Simulation summary

At the r2SCAN+rVV10 level, VNb3C2N2 (space group P3m1) shows a volume of 10.8 A^3/atom. According to r2SCAN meta-GGA, V2MoZrN4 (space group P-6m2) has a volume of 9.9 A^3/atom. At the PET-OMAD-S (machine-learned potential) level, PbSnMgSe3 (space group I4mm) shows a volume of 25.4 A^3/atom. According to DFT (PBEsol), Hf5ZrC2P2 (space group Amm2) (+1.5% biaxial strain in the (100) plane) has a volume of 15.9 A^3/atom. At the r2SCAN meta-GGA level, WCrCo6 (space group Pmm2) (remark: doubtful) shows a volume of 11.3 A^3/atom. According to r2SCAN meta-GGA, Ca3Ag2Zn2P4 (space group P-3m1) has a volume of 20.3 A^3/atom. At the DFT (PBEsol) level, CsScMnI6 (space group P312) shows a volume of 45.0 A^3/atom. According to DFT (PBEsol), BaSrNb4O12 (space group P2/m) (+2.4% biaxial strain in the (100) plane) has a volume of 13.7 A^3/atom. At the DFT (PBEsol) level, MgTe (space group F-43m) shows a volume of 33.3 A^3/atom. As measured, MgTe (P63mc) has a volume of 33.00 Å³/atom (diffraction). According to HSE06 hybrid DFT, SnGeSi8 (space group Imm2) has a volume of 21.6 A^3/atom. According to PET-OMat-S (machine-learned potential), Pb5S2SeTe2 (space group C2/m) has a volume of 30.8 A^3/atom. At the SevenNet-l3i5 (machine-learned potential) level, CuHg2GaS4 (space group Aem2) shows a volume of 22.7 A^3/atom.